First-principles data

Crystal  Symmetry  System  Theory  Remark  Total magnetic moment per atom [Bohr magnetons per atom]  measured
Mn2Sb  P4/nmm  -  MS-B86bl  not the ground state  2.39  saturation moment per atom 0.624 μB
Ba<sub>2</sub>OsBiO<sub>6</sub>  R-3, rhombohedral  at 1.5 gigapascals  HSE06  not the ground state  0.30  -
VSeBr  P21/m  at 2 GPa  revTPSS  -  0.67  -
CrHfAs<sub>2</sub>  P-3m1, trigonal  (0001)-plane biaxial strain: -1%  SCAN  -  0.00  -
MoWOF<sub>8</sub>  Cm, monoclinic  -  MS2  -  0.18  -
Y<sub>2</sub>ZnFe<sub>3</sub>  R-3m, rhombohedral  -  PBEsol+SOC  -  0.66  -
Eu2O2S  P-3m1  -  BEEF-vdW  -  2.40  -
Sr<sub>2</sub>CoO<sub>3</sub>  Immm, orthorhombic  using the Ca<sub>2</sub>CoO<sub>3</sub> cell parameters  PBEsol  -  0.17  -
Co<sub>4</sub>Al<sub>3</sub>Ge  P4/mmm, tetragonal  (001)-plane biaxial strain: -1%  LDA  -  0.11  -
HfFe2Pd9  P-3m1  -  HSE06  not the ground state  0.73  -
Fe<sub>2</sub>CoGe  P4/mmm, tetragonal  -  r²SCAN  -  1.82  Fe2CoGe (F-43m): saturation moment per atom 1.35 μB (polycrystal, 5 K, SQUID magnetometry at 5 T)
CsScMnCl<sub>6</sub>  P312, trigonal  -  HSE06  -  0.56  -